First-principles data

* NaBiTeSe (R3m), temperature: 300: r²SCAN lattice thermal conductivity in its best direction at 300 K by the Boltzmann equation in r2SCAN 1.21 W/(m K), mean lattice thermal conductivity with one isotope of each element at 300 K by the Boltzmann equation in r2SCAN 1.01 W/(m K), share of the heat-carrying phonons' scattering that is by four-phonon collisions at 300 K by the Boltzmann equation in r2SCAN 12.3 %, free path beyond which half of the heat is carried at 300 K by the Boltzmann equation in r2SCAN 7.6 nm, lattice thermal conductivity along a at 300 K by the Boltzmann equation in r2SCAN 1.21 W/(m K), lattice thermal conductivity along b at 300 K by the Boltzmann equation in r2SCAN 1.21 W/(m K)
* monoclinic AgHg₂AlTe₄ (Pc, monoclinic), temperature: 300, bands: hse06, doping: 19: r2SCAN's bands fitted to HSE06's (with spin-orbit coupling) band gap of the bands used, in HSE06 with spin-orbit coupling, negative for an overlap 0.77 eV
* 3R-MoS₂ (R3m, rhombohedral), carriers: holes: PBEsol, with HSE06's band energies acoustic phonons' share of the holes' resistance, to the nearest 5% 75 %, holes' density-of-states mass on HSE06's bands 0.61 mₑ
* trigonal WO₃ (P-3, trigonal): HSE06 volume 14 Å³/atom [measured: WO3 (P21/c): volume 13.22 Å³/atom (diffraction)]